At the GW (G0W0@r²SCAN) level, tetragonal BiLaOS2 shows a calculated energy gap of 1.37 eV. As measured, it has a band gap of 1.1 eV (layered BiS2-type, ceramic, 300 K, ultraviolet photoemission). At the DFT-r2SCAN level, K3(B12H12)I (R-3m) shows an average net Bader charge per K atom of 0.88 e, an average net Bader charge per B atom of 0.50 e, an average net Bader charge per H atom of -0.66 e and an average net Bader charge per I atom of -0.78 e. According to DFT-r2SCAN, Sr3Pt7Ag2 (R-3m) has a lightness in the CIE L*a*b* color space of 82, an a* value of 1, a b* (CIELAB color) of 6 and a chroma (C*_ab) of 6. According to DFT-r2SCAN, monoclinic glycine sodium nitrate (Cc, no. 9) has an electron effective mass m_n* (density of states) of 6.2 m_0, a N_C (300 K) of 3.9e+20 cm^-3, a splitting between the lowest and second-lowest conduction bands of 0.00 eV, an effective mass of holes of 3.9 m_0, a hole DOS mass m_dh of 6.6 m_0 and an effective valence band density of states (300 K) of 4.2e+20 cm^-3. At the r²SCAN+rVV10 level, SrH2Br4 (I-42d) shows an electron effective mass m_n* (density of states) of 1.2 m_0, a N_C (300 K) of 3.5e+19 cm^-3, a splitting between the lowest and second-lowest conduction bands of 0.30 eV, an effective mass of holes of 2.4 m_0, a hole DOS mass m_dh of 4.0 m_0 and an effective valence band density of states (300 K) of 2e+20 cm^-3. At the r²SCAN+rVV10 level, monoclinic Tl3KBr6 (P2_1/c, no. 14) shows a K 3p orbital occupancy per atom of 6.0, a barycentre of the filled part of the K 3p band referenced to the valence band edge E_v of -12.31 eV, a Tl 6s orbital occupancy per atom of 1.7, a barycentre of the filled part of the Tl 6s band referenced to the valence band edge E_v of -3.79 eV, a Tl 6p orbital occupancy per atom of 1.0 and a Br 4p orbital occupancy per atom of 5.4. According to r²SCAN+U, Cu8Fe2O5(PO4)4 (C2/m) has a shortest P–O distance of 1.52 angstrom, a shortest Cu–O distance of 1.90 angstrom and a shortest Fe–O distance of 1.98 angstrom. According to r²SCAN+rVV10, monoclinic In2HgPbI4 (C2/m, no. 12) has an electron effective mass along b of 0.30 m_0, an electron effective mass in a direction tilted 10 degrees from the a axis of 0.32 m_0 and an electron effective mass at 10° from the normal to the ab plane of 0.37 m_0. According to r²SCAN+U+rVV10 shifted to the HSE06 gap, rhombohedral V3Na2Br8 (R-3m, no. 166) has an ordinary index n_o at 589 nm (E ⊥ c) of 1.88 and a refractive index for 589 nm light polarised parallel to the c-axis of 1.86. At the DFT-r2SCAN level, monoclinic Fe3Ge4 (C2/m, no. 12) shows a g(E_F) of 0.37 per eV per atom. At the r²SCAN+rVV10 level, monoclinic C14H12Br2N2Pb (C2/c, no. 15) shows a main component V_zz of the EFG tensor at Br of -11.0 ×10²¹ V/m², an asymmetry parameter η of the Br EFG tensor of 0.62, a Br quadrupolar coupling constant C_Q (absolute value) of 82.3 MHz and a position of the highest-frequency peak in the bromine NQR spectrum of 43.7 MHz. According to r²SCAN+rVV10, tetragonal HgNa2SiS4 (I-4, no. 82) has a Hg 5d orbital occupancy per atom of 9.9, a barycentre of the filled part of the Hg 5d band referenced to the valence band edge E_v of -5.97 eV, a Si 3p orbital occupancy per atom of 2.2, a S 3p orbital occupancy per atom of 4.9 and a barycentre of the filled part of the S 3p band referenced to the valence band edge E_v of -1.95 eV. According to DFT-r2SCAN, A15 trivanadium silicide has an interband contribution to ε_2 at 0.5 eV of 83, an interband contribution to ε_2 at 0.75 eV of 41, an interband contribution to ε_2 at 1 eV of 44, an interband contribution to ε_2 at 1.25 eV of 45, an interband contribution to ε_2 at 1.5 eV of 34 and an interband contribution to ε_2 at 2 eV of 31. According to r²SCAN+U, triclinic KMn(HSO4)(SO4)·2H2O (P1, no. 1) has a T_CW of -0.68 K. According to r²SCAN+rVV10, CsFeScTe3 (P21/m) has a main component V_zz of the EFG tensor at Sc of 0.68 ×10²¹ V/m², an asymmetry parameter η of the Sc EFG tensor of 0.85, a Sc quadrupolar coupling constant C_Q (absolute value) of 3.64 MHz and a position of the highest-frequency peak in the scandium NQR spectrum of 0.719 MHz. At the r²SCAN+rVV10 level, tetragonal InAg2SrSe4 (I-42m, no. 121) shows a second-order elastic constant C11 of 104 GPa, a second-order elastic constant C12 of 58.8 GPa, a second-order elastic constant C13 of 23.8 GPa, a second-order elastic constant C33 of 61.5 GPa, a second-order elastic constant C44 of 13.7 GPa and a second-order elastic constant C66 of 22.9 GPa.